{"formula": "tetragonal Ge2IrMgSr", "sg": "#119", "case": "neutral germanium interstitial, 25-atom supercell, referenced to the pure elements", "xc": "MS1", "remark": "doubtful: it includes the strain energy of another functional's geometry", "formation energy E_f [eV]": 1.39}
{"formula": "monoclinic bismuth niobate(010)", "sg": "#15", "case": "11.2 Å thick film", "xc": "LDA", "electron affinity (EA) [eV]": 5.02}
{"formula": "triclinic As4Ni3PdTiZr2", "sg": "#1", "case": "neutral hydrogen interstitial, 33-atom supercell, referenced to the pure elements", "xc": "rev-vdW-DF2", "remark": "doubtful: it includes the strain energy of another functional's geometry", "formation energy E_f [eV]": 0.59}
{"formula": "cesium silver iron chloride double perovskite", "xc": "HSEsol", "remark": "not the ground state", "computed band gap [eV]": 1.85, "expt.": "band gap 1.6 eV (cubic double perovskite, UV-Vis diffuse reflectance)"}